Computed values

Formula & Symmetry & Case & lab value & Functional & Remark & Result \\
\hline
C54-TiSi2(001) surface & - & slab thickness = 10.7 Å & - & DFT (PBE) & - & average distance from each atom to its closest neighbor 2.520 Å; slab thickness d between the centres of the outermost atoms 8.557 Å; shortest nearest-neighbor distance 2.491 Å \\
YAlO3 & R32 & O-site N (next to 2 Al and 2 Y), 16.7% N-doped & - & mBJ & doubtful & computed largest gap near E_F 2.932 eV \\
WMoS3Se & Pm & sheet, 2 layers & - & vdW-DF-cx & doubtful & electron affinity 4.36 eV \\
SnPtS2Se2 & P2/m & nanosheet, layer number N = 1 & - & GLLB-SC & - & effective mass of electrons 0.47 m₀ \\
orthorhombic WP & - & - & - & DFT (PBEsol) & - & mean density of states in a window of roughly ±0.2 eV centred on E_F 0.411 states/eV per atom \\
Fe3CoPdNi & Amm2 & - & - & SevenNet-l3i5 (machine-learned potential) & - & lowest optical-branch frequency at the BZ center (negative for an imaginary mode) 103.0 cm⁻¹ \\
GdTl3 & Pm-3m & - & volume = 25.79 Å³/atom (diffraction) & DFT (PBE) & - & mean atomic volume 27.8 Å^3/atom \\
BiAsSb6Se12 & Pm & - & - & MACE-MPA-0+D3(BJ) (machine-learned potential) & - & polycrystalline shear modulus in the Voigt-Reuss-Hill approximation 16.37 GPa; Hill Young's modulus E_H 42.65 GPa; highest zone-center phonon frequency of the computed cell 213.1 cm⁻¹; mixing enthalpy with respect to R3m BiSb3Se6 and R3m AsSb3Se6 -0.201 meV atom⁻¹ \\
ZrRuP & Pnma & - & a = 6.401, b = 3.868, c = 7.32 Å (on the paper's own axes) & DFT (PBEsol) & - & unit cell dimension a 6.401 Å; lattice parameter b 3.853 Å; lattice constant c 7.281 Å \\
HfNi2Si2(100) surface & I4/mmm & slab thickness = 3.7 Å & - & DFT (PBEsol) & - & surface energy γ 2.32 J m⁻² \\
PtPdGe2(010) surface & Pmn21 & slab thickness = 11.4 Å & - & DFT (r2SCAN) & - & mean density of states in a window of roughly ±0.2 eV centred on E_F 0.297 states/eV per atom \\
GeSi3C3Sn(11-20) surface & P3m1 & slab thickness = 8.3 Å & - & DFT (LDA) & - & average distance from each atom to its closest neighbor 1.934 Å; slab thickness d between the centres of the outermost atoms 8.620 Å; shortest nearest-neighbor distance 1.743 Å \\